First-principles data

TPSSh predicts that Al2 Ga2 N3 P1 (space group No. 35) (under biaxial strain of +0.5% in the (001) plane) has a calculated band gap E_g of 0.72 eV.
DFT (r2SCAN) predicts that Al1 Be1 Ga1 Se4 (space group No. 82) has a cell volume per atom of 22.5 Å³/atom.
MACE-MPA-0 (machine-learned potential) predicts that HfZrSn2S8 (space group C2/m) has a bulk modulus of 41 GPa.
rev-vdW-DF2 gives Sr2CaSbBr2Cl (space group P4/mmm) a cell volume per atom of 35.4 Å³/atom.
vdW-DF3-opt1 gives tungstenite (WS₂) (space group No. 194) (under biaxial strain of +2% in the (0001) plane) a strain energy of 12.14 meV per atom and a ⟨σ_∥⟩ (tension positive) of 5.530 GPa.
SevenNet-l3i5 (machine-learned potential) predicts that Mo1 Ni2 (space group No. 63) has a lowest optical phonon frequency at Γ (imaginary shown as negative) of 105.7 1/cm.
r2SCAN+D3(BJ) predicts that Hf1 S2 Se2 Sn1 (space group No. 8) has a cell volume per atom of 24.6 Å³/atom.
RS-DDH predicts that La1 O8 Sc1 Ta2 (space group No. 5) (under biaxial strain of -3% in the (100) plane) has a calculated lowest direct bandgap of 5.847 eV.
r2SCAN+SOC gives Si (space group No. 63) a near-Fermi-level density of states (DOS, window half-width ≈ 0.2 eV) of 0.360 states/eV per atom and a mean Fermi speed of 15.34 10⁵ m/s.
DFT (r2SCAN) gives Ba2AuIn3 (space group Cm) (at 4 GPa) a cell volume per atom of 28.5 Å³/atom.
DFT (r2SCAN) gives F6 Rb2 Zn1 (space group No. 225) a formation energy of -2.19 eV atom⁻¹.
BLYP gives In1 Mg1 Ni1 Sc2 (space group No. 63) a near-Fermi-level density of states (DOS, window half-width ≈ 0.4 eV) of 0.646 states/eV per atom.
DFT (r2SCAN) predicts that C3 Hf1 Nb1 Ta1 (space group No. 107) has a formation energy of -0.87 eV atom⁻¹.
DFT (r2SCAN) predicts that Cd3 Hg3 S2 Se4 (space group No. 156) has a cell volume per atom of 28.0 Å³/atom.
DFT (r2SCAN) gives Hg1 Pb2 S3 (space group No. 63) a formation energy of -0.48 eV atom⁻¹.
revTPSS gives Pt1 Se1 (space group No. 131) (remark: doubtful: the gap is so narrow that the bands may be crossed or inverted) a calculated band gap E_g of 0.03 eV.
EAM (force field) predicts that Cu1 Mo2 Ni1 Ti8 (space group No. 139) has a bulk modulus of 130 GPa.
DFT-PBEsol predicts that Sb1 Te2 Tl1 (space group No. 160) (remark: without LO-TO splitting) has a maximum zone-center phonon frequency (no LO-TO splitting) of 145 1/cm.
SCAN predicts that Cu1 In1 Sn2 (space group No. 123) (remark: doubtful) has a mean Fermi speed of 10.63 10⁵ m/s.
r2SCAN+D3(BJ) gives Ca1 Cl4 Na2 (space group No. 12) (remark: doubtful) a harmonic mean of the directional hole effective masses of 3.272 mₑ.
DFT-PBEsol gives O8 Sc3 Y1 (space group No. 8) (remark: doubtful) a harmonic mean of the directional hole effective masses of 1.914 mₑ.
rMS-RPBEl gives Ag1 Ni2 Pd1 Sn2 (space group No. 65) a formation energy of -0.16 eV atom⁻¹.
DFT (r2SCAN) gives Au2 Nb3 (space group No. 139) a cell parameter a of 3.402 Å, a lattice parameter c of 15.29 Å, a volumetric mass density of 12.63 g/cm3, a mean NN distance of 2.845 Å, a minimum distance from Nb to its nearest neighbors of 2.843 Å and a maximum first-shell Nb–neighbour separation r_max of 3.402 Å. Measurements on it find a = 3.38, c = 15.18 Å (diffraction).
SevenNet-l3i5 (machine-learned potential) gives Al1 Cu2 Mg8 Zn1 (space group No. 89) (ε_[001] = -0.5%, uniaxial) a strain energy of 0.097 meV per atom and a stress along the uniaxial loading direction (positive for tension) of -0.324 GPa.
DFT-PBEsol predicts that As2 Ga1 In3 N2 (space group No. 38) has a bulk modulus of 86 GPa.
DFT (r2SCAN) predicts that Hf1 Hg1 Pd1 (space group No. 129) (remark: doubtful) has a lattice parameter c of 10.06 Å and an average Hg-site bond length (14 nearest neighbors) of 3.173 Å.
DFT-PBEsol predicts that CuAl2-type In₂Cu has a formation energy of -0.02 eV atom⁻¹.
optB88-vdW gives Ag3 Al2 Cd3 (space group No. 189) a near-Fermi-level density of states (DOS, window half-width ≈ 0.2 eV) of 0.298 states/eV per atom.
DFT (r2SCAN) gives LaYO3 (space group Imma) a cell volume per atom of 15.5 Å³/atom.
DFT (r2SCAN) gives Ag4 S2 Te2 Ti1 (space group No. 5) an effective mass of electrons of 2.44 mₑ.
r2SCAN+rVV10 predicts that graphite (C) (space group No. 194) (ε_[11̄00] = -1%, uniaxial) has a strain energy of 2.980 meV per atom and a stress along the uniaxial loading direction (positive for tension) of -11.04 GPa.
DFT-PBEsol gives TiNi4Ga (space group Cmmm) a bulk modulus of 190 GPa.